r²SCAN predicts that the (11-20) surface of CuPt-ordered Ga2PAs (R3m) (11.8 Å film) has an EA of 4.06 eV.
GGA-PBE gives the titanium monosilicide (100) surface (Cmmm) (7.2 Å film) an E$_{vac}$ − E$_F$ of 3.89 eV.
GGA-PBE gives δ-gallium selenide a calculated lowest direct bandgap of 0.800 eV. Experiment gives GaSe (P63mc) a band gap of 3.0 eV (film, 2 layers, 77 K, scanning tunnelling spectroscopy).
GGA-PBEsol gives the (001) surface of Ru2GeSi (P21) (4.8 Å film) a surface energy of 2.33 J m-2.
PW91 gives strontium titanate (P4mm) a calculated max. energy gap near E$_F$ of 1.873 eV and a calculated energy gap between occupied and unoccupied states of 1.873 eV. In experiments on SrTiO3 (cubic perovskite, Pm-3m), the band gap is 3.2 eV.
HSE06 predicts that the (110) surface of SnSSe (I41md) (10.6 Å film) has an EA of 5.00 eV.
GGA-PBEsol predicts that the TiP-type zirconium monoarsenide (11$\bar{2}$0) surface (P6$_3$/mmc) (5.7 Å film) has an average DOS within approximately ±0.2 eV of the Fermi level of 0.502 states/eV per atom.
r²SCAN predicts that N substituting for C (site 3 of 3) in Hf3Nb2C5 (C2/m) (1 in 15) has an average DOS within approximately ±0.4 eV of the Fermi level of 0.265 states/eV per atom.